Benchmark for C11H8AuCl2N (Cc)

Volume: calculated: r2SCAN+rVV10 11.23 Å³/atom | experiment: 11.93 Å³/atom (293 K, diffraction)